1. GaAs in F-43m, temperature: 300, grain: 20: Boltzmann equation in PET-MAD, on a structure that the potential relaxed and DFT didn't κ$_C$/(κ$_P$ + κ$_C$) at room temperature (phonon BTE, ML potential) 0.55 %, relative weight of the four-phonon channel in the scattering of phonons that carry heat, from MLIP-based Boltzmann transport at room temperature 12.4 %, κ-weighted median phonon MFP (MLIP, BTE, 300 K) 141.4 nm, κ$_L$ along a at room temperature (MLIP, BTE) 36.39 W/mK, κ$_L$ along b at room temperature (BTE, MLIP) 36.39 W/mK, c-axis lattice thermal conductivity at room temperature from the Boltzmann transport equation with a machine-learned potential 36.39 W/mK [lab value: thermal conductivity = 0.45 W/(cm K) (zincblende), thermal conductivity = 0.46 W/(cm K) (300 K)]
2. Y$_2$O$_2$S in P-3m1, trigonal, temperature: 300: Boltzmann equation in PET-MAD, on a structure that the potential relaxed and DFT didn't κ$_C$/(κ$_P$ + κ$_C$) at room temperature (phonon BTE, ML potential) 0.92 %, relative weight of the four-phonon channel in the scattering of phonons that carry heat, from MLIP-based Boltzmann transport at room temperature 3.9 %, κ-weighted median phonon MFP (MLIP, BTE, 300 K) 42.7 nm, κ$_L$ along a at room temperature (MLIP, BTE) 15.45 W/mK, κ$_L$ along b at room temperature (BTE, MLIP) 15.45 W/mK, c-axis lattice thermal conductivity at room temperature from the Boltzmann transport equation with a machine-learned potential 10.95 W/mK
3. PbS$_2$ in Fd-3m, cubic, temperature: 300: Boltzmann equation in PET-MAD, on a structure that the potential relaxed and DFT didn't κ$_C$/(κ$_P$ + κ$_C$) at room temperature (phonon BTE, ML potential) 8.87 %, relative weight of the four-phonon channel in the scattering of phonons that carry heat, from MLIP-based Boltzmann transport at room temperature 6.5 %, κ-weighted median phonon MFP (MLIP, BTE, 300 K) 42.2 nm, κ$_L$ along a at room temperature (MLIP, BTE) 2.87 W/mK, κ$_L$ along b at room temperature (BTE, MLIP) 2.87 W/mK, c-axis lattice thermal conductivity at room temperature from the Boltzmann transport equation with a machine-learned potential 2.87 W/mK
4. Zn$_2$TeO$_5$ in C2/c, monoclinic, temperature: 300: Boltzmann equation in PET-MAD, on a structure that the potential relaxed and DFT didn't κ$_C$/(κ$_P$ + κ$_C$) at room temperature (phonon BTE, ML potential) 15.60 %, relative weight of the four-phonon channel in the scattering of phonons that carry heat, from MLIP-based Boltzmann transport at room temperature 16.0 %, κ-weighted median phonon MFP (MLIP, BTE, 300 K) 10.5 nm, κ$_L$ along a at room temperature (MLIP, BTE) 2.67 W/mK, κ$_L$ along b at room temperature (BTE, MLIP) 2.37 W/mK, c-axis lattice thermal conductivity at room temperature from the Boltzmann transport equation with a machine-learned potential 3.70 W/mK
5. Ba$_2$ZnGe$_2$O$_7$ in P-42$_1$m, tetragonal, temperature: 300: Boltzmann equation in PET-OMat, on a structure that the potential relaxed and DFT didn't κ$_C$/(κ$_P$ + κ$_C$) at room temperature (phonon BTE, ML potential) 14.74 %, relative weight of the four-phonon channel in the scattering of phonons that carry heat, from MLIP-based Boltzmann transport at room temperature 8.6 %, κ-weighted median phonon MFP (MLIP, BTE, 300 K) 41.6 nm, κ$_L$ along a at room temperature (MLIP, BTE) 2.22 W/mK, κ$_L$ along b at room temperature (BTE, MLIP) 2.22 W/mK, c-axis lattice thermal conductivity at room temperature from the Boltzmann transport equation with a machine-learned potential 1.57 W/mK
6. In$_5$P$_3$S$_3$ in Pmm2, orthorhombic, temperature: 300: Boltzmann equation in PET-MAD, on a structure that the potential relaxed and DFT didn't κ$_C$/(κ$_P$ + κ$_C$) at room temperature (phonon BTE, ML potential) 0.69 %, relative weight of the four-phonon channel in the scattering of phonons that carry heat, from MLIP-based Boltzmann transport at room temperature 19.5 %, κ-weighted median phonon MFP (MLIP, BTE, 300 K) 107.0 nm, κ$_L$ along a at room temperature (MLIP, BTE) 13.28 W/mK, κ$_L$ along b at room temperature (BTE, MLIP) 5.01 W/mK, c-axis lattice thermal conductivity at room temperature from the Boltzmann transport equation with a machine-learned potential 7.50 W/mK
7. GaN in P6$_3$mc, hexagonal, temperature: 300: Boltzmann equation in PET-MAD, on a structure that the potential relaxed and DFT didn't κ$_C$/(κ$_P$ + κ$_C$) at room temperature (phonon BTE, ML potential) 0.07 %, relative weight of the four-phonon channel in the scattering of phonons that carry heat, from MLIP-based Boltzmann transport at room temperature 6.6 %, κ-weighted median phonon MFP (MLIP, BTE, 300 K) 320.4 nm, κ$_L$ along a at room temperature (MLIP, BTE) 213.07 W/mK, κ$_L$ along b at room temperature (BTE, MLIP) 213.07 W/mK, c-axis lattice thermal conductivity at room temperature from the Boltzmann transport equation with a machine-learned potential 213.29 W/mK [lab value: GaN (wurtzite, P63mc): thermal conductivity = 215 W/(m K) (in the basal plane, low defect density, natural isotopes), thermal conductivity = 225 W/(m K) (along c, low defect density, natural isotopes)]
8. Be$_2$PN$_3$ in Cmc2$_1$, orthorhombic, temperature: 300: Boltzmann equation in PET-MAD, on a structure that the potential relaxed and DFT didn't κ$_C$/(κ$_P$ + κ$_C$) at room temperature (phonon BTE, ML potential) 0.21 %, relative weight of the four-phonon channel in the scattering of phonons that carry heat, from MLIP-based Boltzmann transport at room temperature 3.0 %, κ-weighted median phonon MFP (MLIP, BTE, 300 K) 121.8 nm, κ$_L$ along a at room temperature (MLIP, BTE) 87.87 W/mK, κ$_L$ along b at room temperature (BTE, MLIP) 109.32 W/mK, c-axis lattice thermal conductivity at room temperature from the Boltzmann transport equation with a machine-learned potential 136.27 W/mK
9. Hf$_2$(CN$_2$)N$_2$ in P-3m1, trigonal, temperature: 300: Boltzmann equation in PET-MAD, on a structure that the potential relaxed and DFT didn't κ$_C$/(κ$_P$ + κ$_C$) at room temperature (phonon BTE, ML potential) 4.87 %, relative weight of the four-phonon channel in the scattering of phonons that carry heat, from MLIP-based Boltzmann transport at room temperature 19.1 %, κ-weighted median phonon MFP (MLIP, BTE, 300 K) 14.1 nm, κ$_L$ along a at room temperature (MLIP, BTE) 4.37 W/mK, κ$_L$ along b at room temperature (BTE, MLIP) 4.37 W/mK, c-axis lattice thermal conductivity at room temperature from the Boltzmann transport equation with a machine-learned potential 4.46 W/mK
10. Ca$_3$BN$_3$ in P4/mmm, tetragonal, temperature: 300: Boltzmann equation in PET-MAD, on a structure that the potential relaxed and DFT didn't κ$_C$/(κ$_P$ + κ$_C$) at room temperature (phonon BTE, ML potential) 2.27 %, relative weight of the four-phonon channel in the scattering of phonons that carry heat, from MLIP-based Boltzmann transport at room temperature 13.2 %, κ-weighted median phonon MFP (MLIP, BTE, 300 K) 18.8 nm, κ$_L$ along a at room temperature (MLIP, BTE) 12.61 W/mK, κ$_L$ along b at room temperature (BTE, MLIP) 12.61 W/mK, c-axis lattice thermal conductivity at room temperature from the Boltzmann transport equation with a machine-learned potential 5.09 W/mK
11. BaSrCl4 in I41/amd, temperature: 300: Boltzmann equation in PET-MAD, on a structure that the potential relaxed and DFT didn't κ$_C$/(κ$_P$ + κ$_C$) at room temperature (phonon BTE, ML potential) 18.00 %, relative weight of the four-phonon channel in the scattering of phonons that carry heat, from MLIP-based Boltzmann transport at room temperature 11.0 %, κ-weighted median phonon MFP (MLIP, BTE, 300 K) 13.6 nm, κ$_L$ along a at room temperature (MLIP, BTE) 1.79 W/mK, κ$_L$ along b at room temperature (BTE, MLIP) 1.79 W/mK, c-axis lattice thermal conductivity at room temperature from the Boltzmann transport equation with a machine-learned potential 1.65 W/mK
12. matlockite-type BaBrF in P4/nmm, temperature: 300, grain: 20: Boltzmann equation in PET-MAD, on a structure that the potential relaxed and DFT didn't κ$_C$/(κ$_P$ + κ$_C$) at room temperature (phonon BTE, ML potential) 5.15 %, relative weight of the four-phonon channel in the scattering of phonons that carry heat, from MLIP-based Boltzmann transport at room temperature 15.7 %, κ-weighted median phonon MFP (MLIP, BTE, 300 K) 10.8 nm, κ$_L$ along a at room temperature (MLIP, BTE) 2.50 W/mK, κ$_L$ along b at room temperature (BTE, MLIP) 2.50 W/mK, c-axis lattice thermal conductivity at room temperature from the Boltzmann transport equation with a machine-learned potential 1.55 W/mK
13. MgSiN$_2$ in Pna2$_1$, orthorhombic, temperature: 300: Boltzmann equation in PET-MAD, on a structure that the potential relaxed and DFT didn't κ$_C$/(κ$_P$ + κ$_C$) at room temperature (phonon BTE, ML potential) 1.00 %, relative weight of the four-phonon channel in the scattering of phonons that carry heat, from MLIP-based Boltzmann transport at room temperature 2.0 %, κ-weighted median phonon MFP (MLIP, BTE, 300 K) 179.9 nm, κ$_L$ along a at room temperature (MLIP, BTE) 46.28 W/mK, κ$_L$ along b at room temperature (BTE, MLIP) 49.79 W/mK, c-axis lattice thermal conductivity at room temperature from the Boltzmann transport equation with a machine-learned potential 49.56 W/mK
14. ZnGa$_2$O$_4$ in Fd-3m, cubic, temperature: 300: Boltzmann equation in PET-OMat, on a structure that the potential relaxed and DFT didn't κ$_C$/(κ$_P$ + κ$_C$) at room temperature (phonon BTE, ML potential) 3.88 %, relative weight of the four-phonon channel in the scattering of phonons that carry heat, from MLIP-based Boltzmann transport at room temperature 4.1 %, κ-weighted median phonon MFP (MLIP, BTE, 300 K) 109.6 nm, κ$_L$ along a at room temperature (MLIP, BTE) 18.47 W/mK, κ$_L$ along b at room temperature (BTE, MLIP) 18.47 W/mK, c-axis lattice thermal conductivity at room temperature from the Boltzmann transport equation with a machine-learned potential 18.47 W/mK [lab value: thermal conductivity = 22.13 W/(m K) (spinel, single crystal, 298 K), thermal conductivity = 22.1 W/(m K) (spinel, single crystal, 298 K)]
15. LaSc3B4O12 in R32, temperature: 300: Boltzmann equation in PET-MAD, on a structure that the potential relaxed and DFT didn't κ$_C$/(κ$_P$ + κ$_C$) at room temperature (phonon BTE, ML potential) 28.98 %, relative weight of the four-phonon channel in the scattering of phonons that carry heat, from MLIP-based Boltzmann transport at room temperature 17.5 %, κ-weighted median phonon MFP (MLIP, BTE, 300 K) 5.0 nm, κ$_L$ along a at room temperature (MLIP, BTE) 2.32 W/mK, κ$_L$ along b at room temperature (BTE, MLIP) 2.32 W/mK, c-axis lattice thermal conductivity at room temperature from the Boltzmann transport equation with a machine-learned potential 2.67 W/mK [lab value: LaSc3B4O12 (phase not stated): thermal conductivity = 3.52 W/(m K) (undoped host)]
16. Sc$_2$O$_3$ in Ia-3, cubic, temperature: 300: Boltzmann equation in PET-MAD, on a structure that the potential relaxed and DFT didn't κ$_C$/(κ$_P$ + κ$_C$) at room temperature (phonon BTE, ML potential) 9.42 %, relative weight of the four-phonon channel in the scattering of phonons that carry heat, from MLIP-based Boltzmann transport at room temperature 2.6 %, κ-weighted median phonon MFP (MLIP, BTE, 300 K) 72.5 nm, κ$_L$ along a at room temperature (MLIP, BTE) 12.63 W/mK, κ$_L$ along b at room temperature (BTE, MLIP) 12.63 W/mK, c-axis lattice thermal conductivity at room temperature from the Boltzmann transport equation with a machine-learned potential 12.63 W/mK [lab value: thermal conductivity = 17 W/(m K) (bixbyite, 298 K), thermal conductivity = 18 W/(m K) (295 K)]